According to HSE06, B11 TiCu ((100) in-plane biaxial strain of +1.2%) has a lowest optical phonon at the zone centre (negative if imaginary) of 179.3 cm⁻¹.
At the PBEsol level, RhCuTe4 [P2/m, #10] shows a density of states within about 0.4 eV of the Fermi level of 0.421 states/eV per atom and a highest zone-centre vibration of the computed cell of 215.1 cm⁻¹.
At the PBEsol level, Lu2O2Se [P-3m1, #164] shows an energy of formation of -3.10 eV/atom.
At the BLYP+D3 level, MgO [P42/mnm] (-0.5% uniaxial strain along [110]) shows an energy relative to the unstrained cell of 0.139 meV/atom and a uniaxial stress, positive in tension of -0.689 GPa.
According to LDA, dreyerite (BiVO4) ((001) in-plane biaxial strain of +0.75%) has a volume of 14.1 Å³/atom. As measured, unstrained BiVO4 (I41/amd) has a volume of 14.63 Å³/atom (diffraction).
According to r2SCAN, In2SiGeO7 [Imma, #74] has a volume of 10.0 Å³/atom.
At the MACE-MPA-0 (machine-learned potential) level, YAl [Cmcm, #63] (remark: without LO-TO splitting) shows a top optical phonon of 273 cm-1.
At the HSE06 level, NaAlO2 [I-42d, #122] (remark: without LO-TO splitting) shows a top optical phonon of 810 cm-1.
According to sX-LDA, Cs2AlF5 [P4/mmm, #123] has a calculated band gap of 8.10 eV.
According to EAM (force field), Pd3PtAl8 [Pm-3m] has a volume of 18.2 Å³/atom.
At the r2SCAN level, Ga2AlP3 [P3m1, #156] ((0001) in-plane biaxial strain of +1%) shows a strain normal to the (0001) plane of -0.429 %.
According to PBEsol, Ca2Mg4Pd3Pt [Amm2] has a bulk modulus of 69 GPa.
At the PBEsol level, ZnCd3S2Te2 [Fmm2, #42] shows a transverse speed of sound in a polycrystal of 1.795 km/s and an elastic Debye temperature of 198.8 K.
According to rSCAN, D03 Mg3La has a volume of 26.4 Å³/atom. In experiments on it, the volume is 26.29 Å³/atom (diffraction).
At the LDA level, CdZn2HgSeTe3 [Cm, #8] ((001) in-plane biaxial strain of +2%) (remark: doubtful: the gap is so narrow that the bands may be crossed or inverted) shows a calculated smallest direct gap of 0.069 eV.
According to PBEsol, Cs2H4AsP [Imm2, #44] has a longitudinal speed of sound in a polycrystal of 2.595 km/s, a transverse speed of sound in a polycrystal of 1.540 km/s and an elastic Debye temperature of 182.8 K.
According to PBEsol, NaAuS2 [C2/m, #12] has a density of 5.225 g/cm³, a mean distance to the nearest neighbour of 2.475 Å, a lattice constant a of 8.782 Å, a lattice constant b of 3.547 Å, a lattice constant c of 6.909 Å and a β of the conventional cell of 123.0 °.
At the SCAN+rVV10 level, Al2NP [R3m, #160] ((0001) in-plane biaxial strain of -3.6%) shows an energy relative to the unstrained cell of 31.88 meV/atom and a mean in-plane stress, positive in tension of -9.256 GPa.
According to HSE06, PbHg5S2Te4 [P3m1, #156] has a calculated band gap of 0.00 eV.
At the PBEsol level, Sc2ZnIn [Fm-3m, #225] (lattice fixed to that of Sc2ZnAl) shows an electron-phonon coupling constant λ of 0.166 and an electrons' mean free path at 300 K of 6.631 nm.
According to HSE06, MgLu3N [Pm-3m, #221] has a volume of 21.5 Å³/atom.
At the PET-MAD-S 1.6 (machine-learned potential) level, In2PbBr6 [R3, #146] shows a bulk modulus of 11 GPa.
At the SevenNet-l3i5 (machine-learned potential) level, AuSnSb [P3m1, #156] shows a lowest optical phonon at the zone centre (negative if imaginary) of 56.11 cm⁻¹.
At the optB88-vdW level, LaNiAl [P4/nmm, #129] shows an energy of formation of -0.52 eV/atom.